Simulation summary

Calculations on Mg₂NbO₃ (C2/m, #12) (on the lattice of Mg2VO3) with r2SCAN yield a DOS within ~0.4 eV of EF of 0.161 states/eV per atom and a maximum phonon frequency at Γ (simulation cell) of 701.4 cm-1.
With PBEsol+SOC, we obtain for PbSn (R3̄m, #166) a DOS within ~0.2 eV of EF of 0.155 states/eV per atom.
With PET-MAD-S 1.6+D3(BJ) (machine-learned potential), we obtain for Sc2AlN3 (I4/mmm) (at 1.5 GPa) a minimum optical phonon frequency ω_min at the Γ point (imaginary modes negative) of 138.8 cm-1.
With LDA, we obtain for wurtzite aluminum nitride (P6₃mc, #186) a theoretical E_gap of 4.49 eV. As measured, it has a band gap of 5.9 eV (wurtzite, 300 K).
Calculations on SrCaPb₂TeSe₂S (Pm, #6) with r²SCAN-L yield an E_f of -1.38 eV atom⁻¹.
With r2SCAN, we obtain for ZnSc₂SnN₄ (I4̄, #82) a theoretical E_gap of 2.55 eV.
With HSE06, we obtain for Ta₃Ru (Pm3̄n, #223) a DOS within ~0.2 eV of EF of 0.476 states/eV per atom.
Calculations on HfTeSe₂S₂ (P1̄, #2) with r²SCAN+D3(BJ) yield a volume per atom of 25.2 Å3/atom.
Calculations on ScIrSn (F-43m) with MACE-MPA-0 (machine-learned potential) yield a volume per atom of 21.5 Å3/atom.
Calculations on L12 Fe₃Ga (-1% biaxial strain in the (001) plane) with PET-OMat-S (machine-learned potential) (remark: without LO-TO splitting) yield an ω_max(Γ) of 282 cm-1.
With r²SCAN-L, we obtain for L12 PdCu₃ a DOS within ~0.2 eV of EF of 0.380 states/eV per atom and an average vF of 6.981 10⁵ m/s.
With HSEsol, we obtain for YScSn (P4/nmm, #129) a DOS within ~0.2 eV of EF of 0.490 states/eV per atom, a G_Hill of 49.95 GPa, a Hill-averaged Young's modulus of 122.0 GPa, a C11 of 118.8 GPa, a C12 of 58.37 GPa and a C13 of 33.08 GPa.
Calculations on ThSi2-type BaGe2 (I41/amd) with HSE06 yield a DOS within ~0.2 eV of EF of 0.311 states/eV per atom.
With GFN1-xTB (tight binding), we obtain for Sn4GeSi3 (R3m) (remark: without LO-TO splitting) an ω_max(Γ) of 364 cm-1.
With r²SCAN+D3(BJ), we obtain for H₃F₂ (P1, #1) (at 3 GPa) a volume per atom of 8.2 Å3/atom.
Calculations on YPd₂Al (P6₃/mmc, #194) (at 12 GPa) with OFR2 yield a DOS within ~0.2 eV of EF of 0.532 states/eV per atom.
With PBEsol, we obtain for InGa3N4 (Pm) (remark: doubtful) a static dielectric constant ε0 of 11.6.
Calculations on CdPb₂SeTe₂ (I4̄m2, #119) with r2SCAN yield a minimum optical phonon frequency ω_min at the Γ point (imaginary modes negative) of -28.44 cm-1.
With r²SCAN+SOC, we obtain for Ca3AuN (Pm-3m) (+2.4% uniaxial strain along [001]) a DOS within ~0.2 eV of EF of 0.407 states/eV per atom, an E_strain of 3.999 meV/atom and a uniaxial stress (tension positive) of 2.334 GPa.
With LAK, we obtain for CuGeSb (P2₁3, #198) (remark: doubtful: it includes the strain energy of another functional's geometry) an E_f of 0.34 eV atom⁻¹.
With HSE06, we obtain for Ba₃Lu₄O₉ (R3, #146) a theoretical minimum vertical band gap of 4.999 eV. Experiment gives it a band gap of 5.64 eV (powder, diffuse reflectance).
Calculations on BiInSb₂S₆ (Cm, #8) (at 8 GPa) with r²SCAN+D3(BJ) yield a minimum optical phonon frequency ω_min at the Γ point (imaginary modes negative) of 60.23 cm-1.
With HSE06, we obtain for In₃Al₄P₇ (R3m, #160) (+1.2% uniaxial strain along [1-100]) a theoretical minimum vertical band gap of 2.533 eV.
Calculations on CaPtAsN (P4/nmm, #129) with BEEF-vdW yield a volume per atom of 17.8 Å3/atom.